First-principles data

[r2SCAN+D4] GeCl4 (I-43m): net moment = 0.00 μB/atom
[DFT-r2SCAN] Cs2RuH5 (C2/m): energy of formation = -0.21 eV/atom
[r2SCAN+rVV10] K2NaCrF6 (Fm-3m): largest atomic moment = 2.38 μB, magnetisation = 0.00 T, lead of parallel spins over the best other order = 0.0 meV per magnetic atom
[r2SCAN+U] CuMnTeO6 (C2, no. 5): energy of formation = -1.28 eV/atom
[r2SCAN+rVV10] TlI (P6_3/mmc, no. 194): energy of formation = -0.69 eV/atom; vs experiment: TlI (Cmcm): formation enthalpy -123.8 kJ/mol (298 K)
[r2SCAN+rVV10] RbAlSb2 (P42/mnm): net moment = 0.00 μB/atom
[DFT-r2SCAN] LiRhZn2 (Fm-3m, no. 225): volume = 13.2 Å³/atom
[r2SCANh] LiGaO2 (Pna2_1, no. 33): energy of formation = -2.24 eV/atom
[r2SCAN+U] Na2NiFeO4 (P2/c, no. 13): density = 4.56 g/cm³, energy above competing phases = 12 meV/atom
[DFT-PBE] CeIr2 (Fd-3m, no. 227), spin polarization neglected: energy of formation = -0.77 eV/atom
[DFT-r2SCAN] SrCaMnSb2 (Cc): largest atomic moment = 4.12 μB, magnetisation = 0.00 T, lead of parallel spins over the best other order = -86 meV per magnetic atom
[r2SCAN+rVV10] Sr2Cr3As2O2 (I4/mmm, no. 139): density = 5.67 g/cm³, cohesive energy = 4.58 eV/atom, states at Fermi level = 0.36 per eV per atom
[DFT-r2SCAN] gamma-MnO(OH) (P21/c): largest atomic moment = 3.18 μB, magnetisation = 0.00 T, lead of parallel spins over the best other order = -70 meV per magnetic atom
[DFT-r2SCAN] BaGdCuTe2Se (Cmcm, no. 63): largest atomic moment = 6.99 μB, magnetisation = 0.00 T, lead of parallel spins over the best other order = -1 meV per magnetic atom
[r2SCAN0] MgSiF6 (P312, no. 149): volume = 10.0 Å³/atom
[DFT-PBE] NbS2 (P63/mmc), no spin: volume = 21.9 Å³/atom
[G₀W₀@r2SCAN (with r2SCAN's spin-orbit coupling added)] irarsite (IrAsS) (P2_13, no. 198): calculated least direct gap by G0W0 with spin-orbit coupling = 2.68 eV, calculated excess of the least direct gap over the band gap by G0W0 with spin-orbit coupling = 0.56 eV
[DFT-HSE06] Rb2NiPdF6 (I4/mmm): calculated band gap = 3.27 eV
[r2SCAN+rVV10] SrBiO2Cl (P4/mmm): net moment = 0.00 μB/atom
[DFT-HSE06] KTlPb2S3 (C2, no. 5): calculated band gap = 1.79 eV
[DFT-r2SCAN] TiCrAs (I4/mmm, no. 139): bulk modulus = 118 GPa
[DFT-r2SCAN] ZrZn (R-3m, no. 166): volume = 18.2 Å³/atom; vs experiment: ZrZn (Pm-3m): volume 18.56 Å³/atom (diffraction)
[HSEsol] CaAl2S4 (I-4): net moment = 0.00 μB/atom
[DFT-PBE] AlB2-type CrB2 (P6/mmm): density = 5.30 g/cm³, energy above competing phases = 68 meV/atom, cohesive energy = 5.89 eV/atom, states at Fermi level = 0.47 per eV per atom; vs experiment: density 5.16 g/cm³ (AlB2 type, X-ray)